At the MS2 level, cubic LiScRhAs in F$\bar{4}$3m, no. 216 shows a heat of formation of -0.83 eV/atom.
According to DFT (r2SCAN), orthorhombic ordered Ta$_{0.25}$Nb$_{0.75}$Mo in Pmmm, no. 47 (uniaxial strain ∥ [010]: +0.8%) (remark: without LO-TO splitting) has a highest Γ-point phonon frequency of 253 1/cm.
According to DFT (r2SCAN), cubic Sr$_2$ZrAlO$_6$ in Fm$\bar{3}$m, no. 225 has a mean atomic volume of 12.5 Å³ per atom.
At the AK13 level, orthorhombic ordered Ga$_{0.5}$In$_{0.5}$As$_{0.75}$Sb$_{0.25}$ in Fmm2, no. 42 shows a computed bandgap of 0.50 eV.
At the DFT (LDA) level, Sr2HfS4 in I4/mmm shows a heat of formation of -2.09 eV/atom.
At the rSCAN level, trigonal Sc$_2$CF$_2$ in P$\bar{3}$m1, no. 164 shows a computed bandgap of 1.23 eV.
According to DFT-PBEsol, CdGa4Bi4Te in R3m (-1.5% biaxial strain in the (11-20) plane) has an E$_{strain}$ of 3.752 meV per atom and a mean in-plane normal stress in the tension-positive convention of -1.248 GPa.
According to DFT-PBEsol, TiAlTa2C4 in P2/m has a bulk modulus of 283 GPa.
According to mBEEF, tetragonal CsF$_2$ in I4/mmm, no. 139 ([110]–[001] shear strain: +5.4%) has a DOS within ~0.2 eV of E$_F$ of 0.629 states/eV per atom and an average v$_F$ of 3.701 10⁵ m/s.
At the MACE-MPA-0+D3(BJ) (machine-learned potential) level, CuMn2InTe4 in I-42m shows a bulk modulus of 43 GPa.
According to hybrid DFT (HSE06), tetragonal Ta$_2$W$_2$Cu in I4/mmm, no. 139 has a lowest Γ-point phonon frequency excluding acoustic modes (imaginary reported as negative) of 100.5 1/cm.
At the PET-OMat-S (machine-learned potential) level, tetragonal TaPt in P4/nmm, no. 129 ((100) plane strained biaxially by -1.5%) shows an E$_{strain}$ of 4.711 meV per atom and a mean in-plane normal stress in the tension-positive convention of -2.972 GPa.
According to DFT-PBEsol, tetragonal Ir$_2$RhZn in I$\bar{4}$m2, no. 119 has an elastic tensor component C$_{13}$ of 227.0 GPa, an elastic tensor component C$_{33}$ of 423.1 GPa, an elastic tensor component C$_{44}$ of 169.3 GPa, a Drude plasma energy ħω_p averaged over directions of 4.809 eV, an intraband plasma frequency ω$_p$ (E ∥ ab) of 5.200 eV and an intraband plasma frequency ω$_p$ (E ∥ c) of 3.912 eV.
According to DFT (r2SCAN), SnHfO3 in R3m (started as R3c) has a heat of formation of -2.70 eV/atom.
According to PET-OMAD-S (machine-learned potential), tetragonal CaScTiPt$_2$ in I$\bar{4}$m2, no. 119 has a lowest Γ-point phonon frequency excluding acoustic modes (imaginary reported as negative) of 90.67 1/cm.
According to r2SCAN+SOC, rhombohedral HfNb$_4$ in R$\bar{3}$m, no. 166 (cell parameters taken from TiNb$_4$) has a computed bandgap of 0.00 eV.
At the hybrid DFT (HSE06) level, orthorhombic NbRuIrCu in Pmmm, no. 47 shows a bulk modulus of 268 GPa.
At the DFT (r2SCAN) level, KTaF6 in Fm-3m (on the lattice of TlTaF6) shows an average ε$_∞$ of 1.610, a zero-frequency electronic refractive index (directional average) of 1.269 and a birefringence (n$_e$ − n$_o$) of 0.000.
At the PET-OMat-S+D3(BJ) (machine-learned potential) level, triclinic ordered Si$_{0.75}$Ge$_{0.25}$TeI in P1, no. 1 shows a lowest Γ-point phonon frequency excluding acoustic modes (imaginary reported as negative) of 32.35 1/cm.
According to HISS+SOC, In3Al4P7 in R3m has a computed direct band gap of 3.074 eV and an orientationally averaged effective hole mass (harmonic average) of 0.345 m_0.
At the hybrid DFT (HSE06) level, SrCaCdAsSb in Cmc21 shows a computed bandgap of 1.19 eV.
According to DFT (r2SCAN), tetragonal MgSc$_2$CAs in P4/mmm, no. 123 (cell parameters taken from MgSc$_2$CSb) has a DOS within ~0.2 eV of E$_F$ of 0.394 states/eV per atom, a Drude plasma energy ħω_p averaged over directions of 3.305 eV, an intraband plasma frequency ω$_p$ (E ∥ ab) of 3.149 eV, an intraband plasma frequency ω$_p$ (E ∥ c) of 3.598 eV, a (ρλ)_avg over directions of 20.54 10⁻¹⁶ Ω m² and a ρ$_{0λ}$ within the basal plane of 21.33 10⁻¹⁶ Ω m².
According to SCAN, cubic Cu$_4$InSn in F$\bar{4}$3m, no. 216 has a DOS within ~0.2 eV of E$_F$ of 0.226 states/eV per atom.
According to hybrid DFT (HSE06), orthorhombic Mg$_4$SnS$_5$ in Immm, no. 71 has a mean atomic volume of 19.1 Å³ per atom.
According to PBEsol+D3, chalcopyrite CuBS$_2$ (uniaxial strain ∥ [001]: +4.5%) has an E$_{strain}$ of 10.01 meV per atom and a σ (uniaxial, tension positive) of 5.395 GPa.
At the DFT (r2SCAN) level, sinoite (Si$_2$N$_2$O) ((001) plane strained biaxially by +1.5%) shows a mean atomic volume of 12.2 Å³ per atom. When unstrained Si2N2O (Cmc21) is measured, the volume is 11.70 Å³/atom (diffraction).
According to HSEsol, HfRuCoZn in F-43m has a computed bandgap of 0.00 eV.
According to PET-OMAD-S (machine-learned potential), orthorhombic GaAl$_2$As$_2$Sb in Imm2, no. 44 (remark: without LO-TO splitting) has a highest Γ-point phonon frequency of 343 1/cm.
According to DFT-PBEsol, monoclinic CuGa$_2$S$_3$Br in Cm, no. 8 has a bulk modulus of 46 GPa.
According to DFT (r2SCAN), rhombohedral LaNi$_2$Si in R$\bar{3}$m, no. 166 has a room-temperature resistivity of 16.1 micro-ohm cm.
At the DFT (r2SCAN) level, tetragonal PdCo$_8$ in I4/mmm, no. 139 ((001) plane strained biaxially by +1%) shows a magnetic moment per atom of 1.70 μB per atom.
According to AM05, monoclinic ordered Sn$_{0.375}$Si$_{0.125}$Ge$_{0.5}$ in Cm, no. 8 (uniaxial strain ∥ [001]: +3%) has a DOS within ~0.2 eV of E$_F$ of 0.113 states/eV per atom.